Computed values

Task: estimate the PBEsol result for Ti2TaSi3C6 [P3m1, No. 156].
Answer: volume 12 Å³/atom

Q: What does PBE give for MoReO6 [P4/nmm, No. 129] ((001)-plane biaxial strain: -4.5%, cell clamped out of plane)?
A: The density of states within about 0.4 eV of the Fermi level is 0.172 states/eV per atom, the energy relative to the unstrained cell is 101.4 meV/atom and the mean in-plane stress, positive in tension is -27.82 GPa.

Task: estimate the r2SCAN+D3(BJ) result for Sn5MgO6 [Cm, No. 8] (under 20 GPa).
Answer: volume 13 Å³/atom

Q: What does SevenNet-l3i5 (machine-learned potential) give for TaNbW5Mo [R3m] (remark: without LO-TO splitting)?
A: The highest zone-center phonon is 188 cm-1.

Q: What does PBEsol give for SnTiSr2O6 [Fm-3m, No. 225] ([110] axis strained uniaxially by -2.4%)?
A: The computed smallest direct gap is 3.062 eV.

Q: What does MACE-MPA-0 (machine-learned potential) give for Co5RuTaTi [Pmm2, No. 25] (+1% biaxial strain parallel to (100))?
A: The energy relative to the unstrained cell is 1.948 meV/atom and the mean in-plane stress, positive in tension is 2.474 GPa.

Q: What does PBE give for Ga2Al2SiO8 [C2/m] (+1.6% biaxial strain in the (001) plane)?
A: The lattice constant a is 12.33 Å, the lattice constant b is 2.966 Å, the lattice constant c is 9.245 Å, the density is 4.273 g/cm³, the mean distance to the nearest neighbour is 1.839 Å and the shortest distance from Al to its first shell of neighbours is 1.882 Å.

Task: estimate the PET-OMAD-S (machine-learned potential) result for TaSiAs [P4/nmm, No. 129] (+1% biaxial strain parallel to (001)).
Answer: volume 16 Å³/atom
Experiment gives unstrained TaSiAs (P4/nmm) a volume of 16.03 Å³/atom (diffraction).

Task: estimate the PBE result for Co9NbTaTi [Amm2, No. 38].
Answer: lattice constant a 3.620 Å, lattice constant b 5.122 Å, lattice constant c 15.37 Å, density 9.933 g/cm³, mean distance to the nearest neighbour 2.540 Å and shortest distance from Co to its first shell of neighbours 2.519 Å

Q: What does PBE give for Ni2GeSi [Pmc21] (+0.5% biaxial strain in the (010) plane)?
A: The lattice constant a is 3.427 Å, the lattice constant b is 5.721 Å, the lattice constant c is 5.325 Å, the density is 6.938 g/cm³, the mean distance to the nearest neighbour is 2.322 Å and the shortest distance from Si to its first shell of neighbours is 2.294 Å.

Q: What does CHGNet 0.3.0+D3(BJ) (machine-learned potential) give for Be2MgP2 [P-3m1, No. 164]?
A: The volume is 14 Å³/atom.

Q: What does PBEsol give for MgS [P6_3mc, No. 186] ((11-20)-plane biaxial strain: -2.25%, cell clamped out of plane)?
A: The mean distance to the nearest neighbour is 2.408 Å, the shortest distance from S to its first shell of neighbours is 2.406 Å and the longest distance from S to its first shell of neighbours is 2.417 Å.

Task: estimate the PBEsol result for PtLi2F6 [P4_2/mnm, No. 136] (+3% biaxial strain parallel to (001)).
Answer: lowest optical phonon at the zone centre (negative if imaginary) 62.47 cm⁻¹, mean electronic relative permittivity 2.635, long-wavelength refractive index (mean over directions) 1.623 and birefringence (extraordinary less ordinary index) 0.056
Experimentally, unstrained PtLi2F6 (P42/mnm) has a refractive index of 1.566 (single crystal, least principal value).

Task: estimate the PBE result for YLaO3 [P3m1, No. 156] (under 10 GPa) (remark: doubtful).
Answer: hole mass (harmonic mean over directions) 2.322 m_e

Q: What does WC give for a nanosheet of AsI3 (ε_biax = +1% in plane)?
A: The electron affinity is 4.0 eV.

Q: What does r2SCAN give for a nanosheet of Sn3SSe5 (ε_biax = +1% in plane)?
A: The mean distance to the nearest neighbour is 2.680 Å, the height between the outermost atoms is 3.164 Å, the shortest distance from Sn to its first shell of neighbours is 2.598 Å and the longest distance from Sn to its first shell of neighbours is 2.742 Å.